## cubic LiCuSb (1 1 1) surface (space group F-43m)
r²SCAN results
E_surf: 0.76 J m⁻²

## CuSbTe2 (space group P3m1), temperature: 300, bands: hse06, carriers: holes, doping: 19
strained cells' stresses (r2SCAN) results
P-wave modulus M as provided to AMSET: 86 GPa

## orthorhombic Zn5Te4S (space group Imm2)
AMSET without the carriers' screening of phonons (r2SCAN's bands fitted to HSE06's, with spin-orbit coupling) results
μe (AMSET, 600 K): 152 cm²/(V s)
maximum n-type power factor at 600 K (AMSET): 4.7 μW/(cm K²)
AMSET-predicted Seebeck coefficient α at 600 K for 10¹⁹ cm⁻³ electron doping: -165 μV/K
peak n-type ZT at 600 K with an assumed lattice thermal conductivity: 0.24
electron drift mobility along the second-best axis at T = 600 K from AMSET: 155 cm²/(V s)
inverse electron lifetime due to polar phonons in the impurity-free crystal at 600 K: 62.2 per ps

## YTiO3 (space group P-1)
r2SCAN+U results
magnetization M: 0.00 μB/atom
observed: YTiO3 (orthorhombic GdFeO3-type perovskite, Pnma): saturation moment per atom 0.16 μB (single crystal, magnetometry)

## WBO3 (space group C2/c)
r2SCAN+U results
bulk modulus K: 245 GPa

## triclinic Rb4TeO5 (space group P-1)
r²SCAN results
magnetization M: 0.00 μB/atom

## cubic Rb4Au3Br (space group Im-3m), carriers: holes
PBEsol, with HSE06's band energies results
mobility of holes along the most favourable axis, computed using full matrix elements: 100 cm²/(V s)
product of the hole mobility and the 3/2 power of the relative DOS effective mass: 11 cm²/(V s)
hole transport relaxation time τh: 14 fs
magnitude of the thermoelectric power α for hole doping of 10¹⁸ cm⁻³ within that model: 310 μV/K
percentage of hole resistivity due to acoustic phonon scattering (rounded to the nearest 5%): 0.00 %
valence-band DOS mass m*_DOS based on HSE06 band energies: 0.23 m_0

## triclinic Er2Mo2O7 (space group P1)
r2SCAN+U results
remark: 4f moments left out
maximum local magnetic moment: 1.66 Bohr magnetons
magnetisation μ0M: 0.00 T
energy advantage of parallel spin alignment over the best alternative arrangement: -4 meV per magnetic atom

## hexagonal MoBe2C2 (space group P63/mmc)
r²SCAN results
density: 5.68 g cm⁻³
decomposition energy (negative if stable): 4 meV atom⁻¹
energy of cohesion: 5.93 eV per atom

## cubic Zn3AlSe4 (space group P-43m)
r²SCAN results
enthalpy of formation: -0.67 eV per atom

## rhombohedral LiZr2Ir2CuSn2 (space group R3m)
r2SCAN+rVV10 results
remark: with spin-orbit coupling
decomposition energy (negative if stable): 52 meV atom⁻¹

## tetragonal Sr3RhH4O (space group P4/mmm)
r2SCAN+rVV10 results
enthalpy of formation: -1.04 eV per atom